{"compound": "ZrRuN2", "space_group": "R-3m", "system": "uniaxial strain ε = +1.5% along [11-20]", "method": "SevenNet-0+D3(BJ) (machine-learned potential)", "remark": "without LO-TO splitting", "maximum zone-center phonon frequency (no LO-TO splitting) [cm-1]": 384}
{"compound": "ordered GeS0.5Se1.5", "space_group": "C2", "method": "SevenNet-0 (machine-learned potential)", "remark": "without LO-TO splitting", "maximum zone-center phonon frequency (no LO-TO splitting) [cm-1]": 321}
{"compound": "tungsten disulfide (WS2)", "space_group": "P63/mmc", "system": "under 2 GPa pressure", "method": "PBE+D3(BJ)", "remark": "without LO-TO splitting", "maximum zone-center phonon frequency (no LO-TO splitting) [cm-1]": 444, "observed": "WS2 (P63/mmc) at ambient pressure: highest zone-centre phonon 438.3 cm⁻¹ (powder, 300 K, infrared reflectance)"}
{"compound": "indium(III) telluride (In2Te3)", "system": "sheet, constrained to the Sb2Te3 lattice", "method": "LDA", "remark": "without LO-TO splitting", "maximum zone-center phonon frequency (no LO-TO splitting) [cm-1]": 154}
{"compound": "tetragonal tungsten disilicide", "method": "PBEsol", "remark": "without LO-TO splitting", "maximum zone-center phonon frequency (no LO-TO splitting) [cm-1]": 446, "observed": "WSi2 (I4/mmm): highest zone-centre phonon 450 cm⁻¹ (film, Raman scattering)"}
{"compound": "Ga2AlP3", "space_group": "Imm2", "method": "GFN1-xTB (tight binding)", "remark": "without LO-TO splitting", "maximum zone-center phonon frequency (no LO-TO splitting) [cm-1]": 380}
{"compound": "gamma-magnesium silver antimonide", "system": "(001) plane strained biaxially by +2.4%", "method": "r2SCAN", "remark": "without LO-TO splitting", "maximum zone-center phonon frequency (no LO-TO splitting) [cm-1]": 186}
{"compound": "calcium disulfide (CaS2)", "space_group": "I4/mmm", "method": "MACE-MPA-0 (machine-learned potential)", "remark": "without LO-TO splitting", "maximum zone-center phonon frequency (no LO-TO splitting) [cm-1]": 488}
{"compound": "zinc-blende GaAs", "space_group": "F-43m", "system": "-1% uniaxial strain along [001]", "method": "PBE", "remark": "without LO-TO splitting", "maximum zone-center phonon frequency (no LO-TO splitting) [cm-1]": 259, "observed": "unstrained GaAs (F-43m): highest zone-centre phonon 267.5 cm⁻¹ (zone-centre TO phonon)"}
{"compound": "Hf4ZrC4N", "space_group": "R3m", "method": "MACE-MPA-0 (machine-learned potential)", "remark": "without LO-TO splitting", "maximum zone-center phonon frequency (no LO-TO splitting) [cm-1]": 668}
{"compound": "ordered W0.5Mo0.5N", "space_group": "Pmm2", "method": "r2SCAN", "remark": "without LO-TO splitting", "maximum zone-center phonon frequency (no LO-TO splitting) [cm-1]": 585}
{"compound": "ordered GaSe0.25S0.75", "space_group": "P3m1", "system": "(0001) plane strained biaxially by +0.5%", "method": "PET-OMat-S+D3(BJ) (machine-learned potential)", "remark": "without LO-TO splitting", "maximum zone-center phonon frequency (no LO-TO splitting) [cm-1]": 343}
{"compound": "SrCd2As2", "space_group": "P-3m1", "method": "optB88-vdW", "remark": "doubtful: the differences between the cells may be largely numerical noise or rounding; without LO-TO splitting", "maximum zone-center phonon frequency (no LO-TO splitting) [cm-1]": 167}
{"compound": "ordered GeS0.5Se0.5", "space_group": "R-3m", "method": "PET-OMat-S (machine-learned potential)", "remark": "without LO-TO splitting", "maximum zone-center phonon frequency (no LO-TO splitting) [cm-1]": 178}
{"compound": "CaFeCoP2", "space_group": "I-4m2", "method": "PET-OMat-S (machine-learned potential)", "remark": "without LO-TO splitting", "maximum zone-center phonon frequency (no LO-TO splitting) [cm-1]": 390}
{"compound": "HgBe2SeTe2", "space_group": "I-4m2", "method": "PET-OMAD-S (machine-learned potential)", "remark": "without LO-TO splitting", "maximum zone-center phonon frequency (no LO-TO splitting) [cm-1]": 502}
{"compound": "Al4PAs2Sb", "space_group": "R3m", "system": "-0.5% uniaxial strain along [0001]", "method": "GFN1-xTB (tight binding)", "remark": "without LO-TO splitting", "maximum zone-center phonon frequency (no LO-TO splitting) [cm-1]": 417}
{"compound": "lithium bismuthate (LiBiO3)", "space_group": "R-3c", "method": "MACE-MPA-0 (machine-learned potential)", "remark": "without LO-TO splitting", "maximum zone-center phonon frequency (no LO-TO splitting) [cm-1]": 635}
{"compound": "Al4TeSeS2", "space_group": "P3m1", "system": "under 1.5 GPa pressure", "method": "PET-OMAD-S+D3(BJ) (machine-learned potential)", "remark": "without LO-TO splitting", "maximum zone-center phonon frequency (no LO-TO splitting) [cm-1]": 481}
{"compound": "MoSi2-type Au2Al", "space_group": "I4/mmm", "system": "-3% uniaxial strain along [001]", "method": "PBEsol", "remark": "without LO-TO splitting", "maximum zone-center phonon frequency (no LO-TO splitting) [cm-1]": 201}
{"compound": "TiRuIrAl", "space_group": "P4mm", "system": "+3% uniaxial strain along [001]", "method": "PBEsol", "remark": "without LO-TO splitting", "maximum zone-center phonon frequency (no LO-TO splitting) [cm-1]": 395}
{"compound": "gallium(II) sulfide (GaS)", "system": "sheet", "method": "PBEsol", "remark": "without LO-TO splitting", "maximum zone-center phonon frequency (no LO-TO splitting) [cm-1]": 360}
{"compound": "KScO2", "space_group": "R-3m", "system": "+1.6% biaxial strain parallel to (0001), zero out-of-plane strain", "method": "MACE-MPA-0 (machine-learned potential)", "remark": "without LO-TO splitting", "maximum zone-center phonon frequency (no LO-TO splitting) [cm-1]": 485}
{"compound": "HgCd3S2Te2", "space_group": "P3m1", "method": "PET-OMat-S (machine-learned potential)", "remark": "without LO-TO splitting", "maximum zone-center phonon frequency (no LO-TO splitting) [cm-1]": 256}